* InAl$_2$P$_2$Sb (Imm2), (1 0 0) face, 12.3 Å film: PBEsol+D3(BJ) electron affinity χ 4.21 eV
* silver indium selenide (Pna2$_1$), (0 1 0) face, 8.5 Å film: PBEsol+D3 electron affinity χ 4.54 eV
* LiC$_2$HO$_2$ (P$\bar{1}$), (0 1 0) face, 4.7 Å film: N12 electron affinity χ 2.77 eV
* gallium vanadate (Cmcm), (1 1 0) face, 4.6 Å film: SOGGA electron affinity χ 5.86 eV
* CuZnGaSe$_3$ (Cm), (0 1 0) face, 4.0 Å film: r²SCAN+rVV10 electron affinity χ 3.44 eV
* silicon ditelluride, freestanding sheet: HSE12 electron affinity χ 3.27 eV
* CaThI$_6$ (C2/m), freestanding sheet, 1 layer: HISS+SOC electron affinity χ 3.39 eV
* BaHfSe$_3$ (Cmcm), (0 0 1) face, 10.4 Å film: r²SCAN electron affinity χ 3.35 eV
* ε-indium monoselenide, freestanding sheet, 2 layers: HSE06@PBE electron affinity χ 4.31 eV; vs experimental value: InSe (layered, R3m): electron affinity = 4.45 eV (few layers)
* ZrSeHI (R3m), sheet, 2 layers: HSE06+D3(BJ) (remark: doubtful) electron affinity χ 2.39 eV
* In$_2$BP$_3$ (I$\bar{4}$m2), (1 0 0) face, 3.7 Å film: PBEsol+D3 electron affinity χ 4.05 eV
* Ca$_2$MgAsSb (Cmc2$_1$), (1 0 0) face, 8.8 Å film: GGA-PBEsol electron affinity χ 3.11 eV
* La$_3$AuS$_6$ (P$\bar{1}$), (1 1 0) face, 3.6 Å film: r²SCAN electron affinity χ 4.21 eV
* vacancy-ordered double perovskite Rb2PdBr6 (Fm-3m), (110) surface, 14.6 Å film: LDA electron affinity χ 5.91 eV
* magnesium fluoride, (110) slab, about 10 Å thick, with Br for the outermost F: rVV10 electron affinity χ 4.13 eV
* Cd$_2$Hg$_2$ZnS$_5$ (I$\bar{4}$m2), (1 0 0) face, 8.1 Å film: LDA electron affinity χ 4.39 eV
* copper indium sulfide (R3m), (11$\bar{2}$0) face, 5.8 Å film: r²SCAN electron affinity χ 4.46 eV; vs experimental value: CuInS2 (chalcopyrite, I-42d): electron affinity = 4.04 eV
* MgCd$_3$STe$_3$ (R3m), (11$\bar{2}$0) face, 6.7 Å film: LDA electron affinity χ 3.86 eV
* SrTiN$_2$, (100) slab, about 10 Å thick: HISS+SOC electron affinity χ 1.26 eV
* LiAuS$_2$ (C2/m), (1 0 0) face, 13.4 Å film: r²SCAN electron affinity χ 5.52 eV
* BaCuBiSe3 (P21/m), (010) surface, 4.2 Å film: r²SCAN electron affinity χ 2.88 eV
* GeSi$_2$ (I4$_1$/amd), (1 1 0) face, 5.5 Å film, hydrogen-capped: WC (remark: doubtful: the cells may differ in a second way, such as a distortion that only some of them made, so their differences needn't come from the stated change) electron affinity χ 3.41 eV
* Zr$_2$S$_3$Se (Pmn2$_1$), freestanding sheet, 4 layers: r²SCAN (remark: doubtful) electron affinity χ 5.45 eV
* Bi$_2$Si$_2$O$_7$ (C2/m), (1 1 0) face, 5.6 Å film: r²SCAN electron affinity χ 3.46 eV